Compound & Symmetry & Case & Theory & Remark & Result & experiment \\
\hline
SnCuO2 & - & free-standing 2D crystal, +2.25% in-plane biaxial strain & DFT (r2SCAN) & doubtful: the average over energy may be far from the value at the Fermi level itself, and can even change the other way & density of states within about 0.2 eV of the Fermi level 0.242 states/eV per atom & - \\
cubic SnPdTh & F-43m, No. 216 & - & SevenNet-l3i5 (machine-learned potential) & without LO-TO splitting & highest zone-center phonon 131 cm⁻¹ & - \\
hexagonal VSSe & P6_3mc, No. 186 & with the lattice vectors of SnSSe & PBE+D3(BJ) & - & computed band gap 0.00 eV & - \\
orthorhombic Ga3P2As & Imm2, No. 44 & - & GW (G0W0 from PBE) & - & computed band gap 1.89 eV & - \\
Zr3CN2 & I4/mmm & - & DFT (PBEsol) & - & resistivity times mean free path, ρλ (along c) 14.70 10⁻¹⁶ Ω m² & - \\
tetragonal SnPbO2Se & I4mm, No. 107 & - & DFT (r2SCAN) & - & computed band gap 0.00 eV & - \\
hexagonal MoTa5N6 & P-6m2, No. 187 & - & DFT (PBEsol) & - & density of states within about 0.4 eV of the Fermi level 0.173 states/eV per atom & - \\
tetragonal CuGe3Se3Te & P4/mmm, No. 123 & - & MACE-MPA-0 (machine-learned potential) & - & volume 22.2 Å³ per atom & - \\
rhombohedral Cd2SSe & R-3m, No. 166 & - & DFT (r2SCAN) & - & formation energy -0.67 eV per atom & - \\
rhombohedral GaAl3O6 & R3, No. 146 & - & HSE06@PBE & - & computed band gap 6.71 eV & GaAl3O6 (alloy, R-3c): band gap = 7.88 eV (film, XPS energy-loss onset) \\
rhombohedral Ge7Sn5 & R3, No. 146 & - & MS2 & - & density of states within about 0.4 eV of the Fermi level 0.066 states/eV per atom & - \\
monoclinic manganese pyrophosphate & P2_1/c, No. 14 & (001) in-plane biaxial strain of -0.8% & MACE-MPA-0 (machine-learned potential) & not the ground state & energy relative to the unstrained cell 0.731 meV/atom; mean in-plane stress, positive in tension -1.231 GPa & - \\